Q: What does GGA-PBE give for rhombohedral PbFe2TiO6 in R3, #146 (constrained to the PbFe2SnO6 lattice)?
A: The calculated E_g (direct) is 0.972 eV.

In experiments on unstrained SiC (cubic, F-43m), the smallest direct gap is 6.0 eV (300 K).
Q: What does GFN1-xTB (tight binding) give for 4H-SiC in P63mc, #186 (-3% strain applied along the [0001] axis)?
A: The calculated E_g (direct) is 3.181 eV.

Q: What does GGA-PBEsol give for a sheet of HfO2 (in-plane strain: +1.2%, biaxial)?
A: The calculated E_g (direct) is 5.025 eV.

Q: What does GGA-PBE give for a sheet of TiSnS4 (in-plane strain: +1.2%, biaxial)?
A: The calculated E_g (direct) is 0.701 eV.

Q: What does GGA-PBE give for HfWO5 in Pmm2?
A: The calculated E_g (direct) is 0.251 eV.

As measured, PbHfO3 (perovskite, Pbam) has a band gap of 3.4 eV (optical measurement).
Task: estimate the HSE result for orthorhombic PbHfO3 in Amm2, #38.
Answer: calculated E_g (direct) 3.946 eV

Q: What does HSE06@PBE give for cubic ordered AlSb0.75P0.25 in P-43m, #215 ((001) plane strained biaxially by -1%)?
A: The calculated E_g (direct) is 1.450 eV.

Q: What does LAK give for monoclinic ScLuF6 in P2/m, #10?
A: The calculated E_g (direct) is 6.360 eV.

Q: What does PBE0 give for Zn5S3Se2 in R3m?
A: The calculated E_g (direct) is 3.337 eV.

Task: estimate the r²SCAN result for NaH in Fm-3m.
Answer: calculated E_g (direct) 5.264 eV

Task: estimate the GGA-PBE result for monoclinic Sc2InN3 in C2/m, #12.
Answer: calculated E_g (direct) 1.071 eV

In the lab, MgO (Fm-3m) shows a band gap of 7.8 eV.
Q: What does HSE03 give for MgO?
A: The calculated E_g (direct) is 5.887 eV.

Task: estimate the HSE06@PBE result for hexagonal Bi2GaInS6 in P-6m2, #187.
Answer: calculated E_g (direct) 1.526 eV

Task: estimate the DFT-LDA result for Pb2SnTiO6 in P4/mmm.
Answer: calculated E_g (direct) 1.779 eV

Q: What does LDA (VWN) give for trigonal MgZnSSe in P3m1, #156?
A: The calculated E_g (direct) is 1.731 eV.

Task: estimate the HSE03 result for PtPdSe4 in P21/c.
Answer: calculated E_g (direct) 1.173 eV